Task: estimate the LDA result for TaVF (Cm).
Answer: lowest optical phonon at the zone centre (negative if imaginary) 111.0 cm⁻¹

Task: estimate the LDA result for a (111) slab of cubic CuAl₃ (Pm3̄m, cubic) (4.5 Å thick film) (remark: doubtful: it includes the strain energy of another functional's geometry).
Answer: surface energy 1.03 J/m²

Q: What does SevenNet-0 (machine-learned potential) give for Hf4CN3 (Pm-3m)?
A: The formation energy is -1.63 eV per atom.

Q: What does HSE06 give for monoclinic HfTiCl₈ (P2, monoclinic)?
A: The calculated band gap is 3.64 eV.

Q: What does PBE+D3(BJ) give for a bismuth substitutional on tellurium in trigonal WMoS₃Te (P3m1, trigonal) (substitution level 1/4)?
A: The lattice constant a is 3.218 Å, the lattice constant c is 12.62 Å, the mean distance from the doped site to its 3 nearest neighbours is 2.903 Å and the change in volume per atom is 0.037 %.

Task: estimate the r2SCAN result for rhombohedral sodium lutetium sulfide (R3̄m, rhombohedral).
Answer: lattice constant a 3.888 Å and lattice constant c 19.79 Å
In experiments on it, a = 3.887, c = 19.706 Å (diffraction).

Q: What does r2SCAN give for a neutral Cu vacancy in MgCu2 (Fd-3m) (24-atom cell, Cu-rich)?
A: The formation energy is 1.24 eV.

Task: estimate the PBEsol result for a (110) slab of orthorhombic PtNiAl₂ (Pmmm, orthorhombic) (8.5 Å thick film).
Answer: work function 4.70 eV

Q: What does EAM (force field) give for cubic Ta₃Mo (Fm3̄m, cubic)?
A: The volume is 17.3 Å³ per atom.

Task: estimate the PBE result for the (100) surface of Co2NiAl (I4/mmm) (5.3 Å film).
Answer: density of states within about 0.2 eV of the Fermi level 1.355 states/eV per atom, spin polarisation near the Fermi level -73.02 % and largest spin moment on one atom 1.457 μB

Q: What does PBEsol give for monoclinic Al₃GaPAs₂Sb (Cm, monoclinic)?
A: The formation energy is -0.33 eV per atom.

Q: What does r2SCAN+rVV10 give for a carbon substitutional on nitrogen (site 2 of 2) in hexagonal boron nitride (P6̄m2, hexagonal) (substitution level 1/18) (remark: doubtful: it includes the strain energy of another functional's geometry)?
A: The substitution energy is 4.46 eV.

Task: estimate the PBE result for TiGe2O6 (C222) (remark: doubtful).
Answer: electron effective mass 1.82 electron masses

Q: What does PET-OMat-S (machine-learned potential) give for orthorhombic germanium monoselenide (remark: doubtful: it includes the strain energy of another functional's geometry)?
A: The formation energy is -0.22 eV per atom.
Experiment gives it a formation enthalpy of -50.3 kJ/mol, or -0.261 eV/atom (298.15 K, fluorine combustion calorimetry).

Task: estimate the rev-vdW-DF2 result for B substituting for C (site 3 of 4) in Si2CGe (P3m1) (1 in 12).
Answer: density of states within about 0.4 eV of the Fermi level 0.156 states/eV per atom

Task: estimate the r2SCAN result for orthorhombic Fe₃CoIr₃In (Pmmm, orthorhombic).
Answer: density of states within about 0.4 eV of the Fermi level 0.482 states/eV per atom, spin polarisation near the Fermi level -37.67 % and largest spin moment on one atom 3.341 μB